Simulation summary

r2SCAN+D3(BJ) gives FeNO$_2$F$_6$ (space group Cmmm) (under 6 GPa) an a-axis lattice constant of 6.053 angstrom, a lattice parameter b of 6.490 angstrom, a unit cell dimension c of 5.210 angstrom, a theoretical density of 3.502 g/cm3, a mean nearest-neighbour (NN) spacing of 1.551 angstrom and an avg. NN distance at the Fe site (6 neighbors) of 1.740 angstrom.

PBEsol+DMFT predicts that Fe$_3$Al$_2$Ge (space group P$\bar{3}$m1) (at the lattice parameters of Fe$_3$Al$_2$Si) has a largest paramagnetic-state d-shell local moment at long times of 0.324 Bohr magnetons, a maximum instantaneous local moment of a d shell of 1.640 Bohr magnetons and a quasi-particle mass in units of the bare band mass of 1.454.

PET-OMat-S (machine-learned potential) predicts that α-cristobalite-like carbon dioxide (space group P4$_1$2$_1$2) has a mean κ$_{lat}$ (T = 300 K) of 40.07 W/mK, a κ$_{ph}$(300 K) perpendicular to the c axis of 38.56 W/mK, a κ$_{ph}$ ∥ c at room temperature of 43.09 W/mK and an average lattice thermal conductivity of the isotopically pure crystal at room temperature of 40.15 W/mK.

AM05 predicts that Ga$_3$Al$_2$N$_5$ (space group Imm2) has a computed E$_g$ of 2.64 eV. When Al0.4Ga0.6N (alloy, wurtzite, P63mc) is measured, the band gap is 4.22 eV (film, 295 K, optical transmission).

r2SCAN meta-GGA predicts that Sc$_2$AlN$_3$ (space group C2/m) has a lowest zone-centre optic mode frequency (negative when imaginary) of 89.28 cm^-1.

PET-OMat-S (machine-learned potential) gives K$_2$Ca$_2$I$_5$Br (space group P1) a S-wave velocity of the polycrystalline material of 1.177 km/s and a Θ$_D$ (elastic) of 110.5 K.

DFT-LDA predicts that Ga$_2$AlAsSe$_2$S (space group Cm) has a directional harmonic mean hole mass ⟨1/m$_h$*⟩⁻¹ of 0.617 m0, a highest Γ-point phonon frequency of the simulation cell of 493.1 cm^-1 and a mixing energy relative to Ga$_2$AlAsSe$_3$ and Ga$_2$AlAsS$_3$ in the Cm structure of -8.351 meV atom⁻¹.

r2SCAN meta-GGA gives TiTaSi (space group P4/nmm) a mean atomic volume of 16.5 Å3/atom.

r2SCAN meta-GGA gives hexagonal close-packed vanadium a mean atomic volume of 13.7 Å3/atom. In the lab, V (Im-3m) shows a volume of 13.94 Å³/atom (diffraction).

r2SCAN meta-GGA predicts that InAl$_4$AsSb$_4$ (space group R3m) (-1.5% [11$\bar{2}$0] uniaxial strain) has a lowest zone-centre optic mode frequency (negative when imaginary) of 31.54 cm^-1.

r2SCAN meta-GGA gives Al$_2$AsSb (space group I$\bar{4}$2d) an a-axis lattice constant of 5.933 angstrom, a unit cell dimension c of 11.82 angstrom, a theoretical density of 4.001 g/cm3, a mean nearest-neighbour (NN) spacing of 2.523 angstrom, a distance from antimony to the closest atom in its first coordination shell of 2.660 angstrom and a first-shell Sb bond distance (max.) of 2.660 angstrom.

r2SCAN meta-GGA predicts that Cu$_4$HfTe$_4$ (space group I$\bar{4}$2m) has a lowest zone-centre optic mode frequency (negative when imaginary) of 62.52 cm^-1.

DFT-LDA gives RbAgS (space group P6$_3$/mmc) (remark: doubtful: the gap is so narrow that the bands may be inverted) a directional harmonic mean hole mass ⟨1/m$_h$*⟩⁻¹ of 0.115 m0.

DFT (PBEsol) predicts that Nb (space group Fddd) (+0.75% biaxial strain in the (010) plane) has an average DOS within approximately ±0.2 eV of the Fermi level of 1.108 states/eV per atom, an average band velocity magnitude at E$_F$ of 5.569 10⁵ m/s, an energy difference ΔE with respect to the unstrained lattice of 0.999 meV atom⁻¹ and a direction-averaged in-plane stress σ$_{ip}$ (positive for tension) of 1.362 GPa.

r2SCAN meta-GGA gives Li3AgBr3I (space group Cm) an electron effective mass of 0.38 m0.

HSE06 hybrid DFT predicts that calcium tungstate (CaWO$_4$) (space group P2/c) (under biaxial strain of +1.6% in the (100) plane, other dimensions fixed) has a computed E$_g$ of 4.93 eV.